First-principles data

Within rMS-RPBEl, Li2ScBiTe4 in P2/m is found to have an atomic volume of 28.5 Å³/atom.
Within PET-OMat-S+D3(BJ) (machine-learned potential), BaAlGaSe4 in Ama2, No. 40 (uniaxial [001] strain of +1.5%) is found to have a strain energy of 1.324 meV atom⁻¹ and an axial stress under uniaxial loading (tensile positive) of 0.993 GPa.
Within MEAM (force field), Pt7Ni in Fm-3m (+2% biaxial strain in the (001) plane, other dimensions held) is found to have a lowest zone-centre optic mode frequency (negative when imaginary) of 76.22 cm-1.
Experimentally, CaGeO3 (Pnma) has a volume of 10.32 Å³/atom (diffraction). Within AFQMC, cubic CaGeO3 perovskite in Pm-3m is found to have an atomic volume of 10.4 Å³/atom.
Within TM, HgGaI in P3m1, No. 156 (remark: doubtful: it includes the strain energy of another functional's geometry) is found to have an E_form of -0.19 eV per atom.
Within WC, ZnGa2Se4 in P-42m is found to have an atomic volume of 23.5 Å³/atom.
Ba6Cu2AuBi3 in Immm, No. 71 was studied in PET-MAD-S 1.6 (machine-learned potential), where its atomic volume equals 36.6 Å³/atom.
KTaN2 in I-42d, No. 122 was studied in PET-MAD-S 1.6 (machine-learned potential), where its lowest zone-centre optic mode frequency (negative when imaginary) equals 76.13 cm-1.
HfCdNAs in R-3m was studied in HISS, where its calculated band gap equals 0.00 eV.
Within PET-OMat-S (machine-learned potential), MgCd3Zn3Te7 in R3m, No. 160 is found to have a lowest zone-centre optic mode frequency (negative when imaginary) of 17.89 cm-1.
Within PET-OMAD-S (machine-learned potential), ordered Sn0.25Si0.25Ge0.5 in C2/m, No. 12 (remark: without LO-TO splitting) is found to have a top zone-centre optical mode of 368 cm-1.
Within PET-OMat-S (machine-learned potential), Cu2SnS3 in Imm2, No. 44 is found to have a lowest zone-centre optic mode frequency (negative when imaginary) of 64.27 cm-1.
MgCdZn5O7 in R3m, No. 160 was studied in MACE-MPA-0 (machine-learned potential), where its lowest zone-centre optic mode frequency (negative when imaginary) equals 35.37 cm-1.
Within PBEsol on HSE06 bands + spin-orbit coupling, ZrTiPt2Si2 in P-4m2 (-3% biaxial strain in the (001) plane) is found to have a μh (300 K, directional average) of 195.3 cm²/Vs, an in-plane averaged hole mobility μh (strained plane, T = 300 K) of 214.5 cm²/Vs and a hole mobility μh normal to the plane of strain at 300 K of 156.8 cm²/Vs.
Experiment gives unstrained B (phase not stated) a band gap of 1.6 eV (298 K, indirect). Within OFR2, α-rhombohedral B ((0001) biaxial strain, ε = -2.4%) is found to have a calculated band gap of 1.02 eV.
MgZnP in C2/m, No. 12 was studied in HSE, where its calculated band gap equals 0.43 eV.
Within GGA-PBEsol, LaNiCu2 in R3m, No. 160 (remark: without LO-TO splitting) is found to have a top zone-centre optical mode of 252 cm-1.
Within r2SCAN+D3(BJ)-ATM, Sc3GaO in Pm-3m, No. 221 is found to have a N(E) within ~0.2 eV of EF of 0.578 states/eV per atom, a polarization-averaged intraband plasma energy of 3.671 eV and a ρ × λ (directional average) of 14.20 10⁻¹⁶ Ω m².
Rh2GaGe in Fm-3m, No. 225 was studied in GGA-PBEsol, where its atomic volume equals 13.7 Å³/atom.
CaZn7S5Se3 in P3m1 was studied in r2SCAN+rVV10, where its direction-averaged hole mass mh (harmonic mean) equals 0.459 m0.
Measurements on BP (F-43m) find a volume of 11.68 Å³/atom (diffraction). zinc blende BP in F-43m, No. 216 was studied in PBEsol+D3(BJ), where its atomic volume equals 11.3 Å³/atom.
ordered BaCaSi0.5Ge0.5S4 in Pm, No. 6 was studied in GGA-PBEsol, where its lowest zone-centre optic mode frequency (negative when imaginary) equals -65.74 cm-1.
TiAuCl6 in P-1 (on the lattice of ZrAuCl6) was studied in LDA, where its calculated band gap equals 0.00 eV.
ordered BiSbSTe0.5Se1.5 in Cm, No. 8 was studied in TASK, where its calculated band gap equals 1.04 eV.